DFT results

We ran MEAM (force field) on TiAl3-type VPd3 (shear strain of +4.5% between the [100] and [001] directions) (remark: without LO-TO splitting) and found that its highest zone-center phonon frequency is 285 cm-1.
We ran PET-OMat-S (machine-learned potential) on MgPd3Pt2 in P-3m1, no. 164 (lattice parameters set to MgPd3Ag2 values) (remark: without LO-TO splitting) and found that its highest zone-center phonon frequency is 233 cm-1.
We ran r2SCAN meta-GGA on CaCo2As2 in P-3m1 (remark: without LO-TO splitting) and found that its highest zone-center phonon frequency is 285 cm-1.
We ran PET-MAD-S 1.6 (machine-learned potential) on Ga4GeSb2Te in I-42m, no. 121 (remark: without LO-TO splitting) and found that its highest zone-center phonon frequency is 275 cm-1.
We ran GFN1-xTB (tight binding) on c-BN (shear strain of +3% between the [110] and [001] directions) (remark: without LO-TO splitting) and found that its highest zone-center phonon frequency is 1040 cm-1. Experiment gives unstrained BN (zinc blende (cubic), F-43m) a highest zone-centre phonon of 1056 cm⁻¹ (Raman scattering).
We ran r2SCAN meta-GGA on Ge4C in R3m, no. 160 (+2% biaxial strain parallel to (0001)) (remark: without LO-TO splitting) and found that its highest zone-center phonon frequency is 632 cm-1.
We ran HISS on ZnGa3 in P-6m2, no. 187 (lattice parameters set to ZnAl3 values) (remark: without LO-TO splitting) and found that its highest zone-center phonon frequency is 190 cm-1.
When MgO in P3m1 (on the lattice of ZnO) is calculated with DFT (PBEsol) (remark: without LO-TO splitting), the highest zone-center phonon frequency is 667 cm-1. In experiments on unstrained MgO (rocksalt, Fm-3m), the highest zone-centre phonon is 396 cm⁻¹ (single crystal, 300 K, infrared spectroscopic ellipsometry).
We ran r2SCAN meta-GGA on Sr2MnO2Cl2 in I4/mmm, no. 139 (remark: without LO-TO splitting) and found that its highest zone-center phonon frequency is 492 cm-1.
When GaI in C2/m, no. 12 is calculated with rVV10 (remark: without LO-TO splitting), the highest zone-center phonon frequency is 298 cm-1.
When AlP in P42/mnm, no. 136 ([001] axis strained uniaxially by -1.5%) is calculated with r2SCAN meta-GGA (remark: without LO-TO splitting), the highest zone-center phonon frequency is 473 cm-1.
We ran HISS on ZrRh2Ga in I4/mmm, no. 139 (remark: without LO-TO splitting) and found that its highest zone-center phonon frequency is 234 cm-1.
We ran DFT (PBEsol) on BaBSe3 in P1 (remark: without LO-TO splitting) and found that its highest zone-center phonon frequency is 812 cm-1.
We ran DFT (PBEsol) on GaB3P3Sb in Cm, no. 8 (remark: without LO-TO splitting) and found that its highest zone-center phonon frequency is 727 cm-1.
We ran r2SCAN meta-GGA on α-Bi2O3 in P21/c (remark: without LO-TO splitting) and found that its highest zone-center phonon frequency is 543 cm-1.
We ran r2SCAN meta-GGA on FrInTe2 in P63/mmc, no. 194 (lattice parameters set to FrLuTe2 values) (remark: without LO-TO splitting) and found that its highest zone-center phonon frequency is 157 cm-1.
When HfV2N in P4/nmm is calculated with PET-OMat-S (machine-learned potential) (remark: without LO-TO splitting), the highest zone-center phonon frequency is 510 cm-1.
We ran HISS on CaInGeH in P3m1, no. 156 (remark: without LO-TO splitting) and found that its highest zone-center phonon frequency is 1213 cm-1.
We ran DFT (PBEsol) on BaPt4Mg in F-43m, no. 216 (remark: without LO-TO splitting) and found that its highest zone-center phonon frequency is 212 cm-1.
We ran r2SCAN meta-GGA on YIn6GaN8 in P3m1, no. 156 (remark: without LO-TO splitting) and found that its highest zone-center phonon frequency is 662 cm-1.
When NiIr7 in Fm-3m, no. 225 is calculated with PET-OMat-S (machine-learned potential) (remark: without LO-TO splitting), the highest zone-center phonon frequency is 203 cm-1.
When TiZn in P4/nmm, no. 129 is calculated with DFT (PBEsol) (remark: without LO-TO splitting), the highest zone-center phonon frequency is 279 cm-1.
When SrMgZnGa2 in I-4m2, no. 119 (+1.5% biaxial strain parallel to (110)) is calculated with vdW-DF-cx (remark: without LO-TO splitting), the highest zone-center phonon frequency is 250 cm-1.
When YHfAu4 in P4/mmm, no. 123 is calculated with PET-OMAD-S (machine-learned potential) (remark: without LO-TO splitting), the highest zone-center phonon frequency is 176 cm-1.